compound, symmetry, system, lab value, functional, result
LiMg3O4Rb, "Cm, no. 8", at the lattice parameters of RbLiCd3O4, -, mBJ, calculated E_g (direct) 4.675 eV
Mg2STe, "R3m, no. 160", "+4.5% (0001) biaxial strain, out-of-plane dimension fixed", -, DFT-r2SCAN, total energy per atom referenced to zero strain 33.69 meV/atom; average in-plane stress (tensile positive) 3.962 GPa
F6GaY, "R-3, no. 148", at the lattice parameters of InGaF6, -, RS-DDH+SOC, calculated band-gap energy 12.26 eV
MoPd5, "P-62m, no. 189", -, -, DFT (LDA), cell volume per atom 14.2 Å3/atom
CaI6Mg2, "C2/m, no. 12", -, -, r2SCAN+D3(BJ), E_f -1.68 eV atom⁻¹
rutile GeO2, P42/mnm, -, band gap 4.68 eV (rutile), revPBE0, calculated E_g (direct) 4.477 eV
Al6InN8Sc, "P3m1, no. 156", -, -, evGW0@r2SCAN, calculated E_g (direct) 2.805 eV
HfTaSi2, P4/mmm, -, -, DFT-PBEsol, ρ_0λ within the basal plane 7.268 10⁻¹⁶ Ω m²; (ρλ)_c 7.495 10⁻¹⁶ Ω m²
BaCu2Ni3, "P6/mmm, no. 191", -, -, DFT-PBEsol, B_0 112 GPa
In4O8Sn, "C2/m, no. 12", -, -, PBEsol+D3(BJ), calculated E_g (direct) 1.139 eV
V2AlC, R3m, -, "V2AlC (P63/mmc): resistivity 80 μΩ cm (polycrystal, 295 K, four-probe)", DFT-PBEsol, bulk resistivity at room temperature 16.2 μΩ-cm
Ag2AlGaSe2Te2, "C2, no. 5", -, -, DFT-PBEsol, harmonic mean of the directional hole effective masses 0.181 m_0; G_Hill 17.45 GPa; Hill Young's modulus E_H 47.21 GPa; ν_H 0.352; longitudinal wave velocity of the polycrystalline aggregate 3.701 km s⁻¹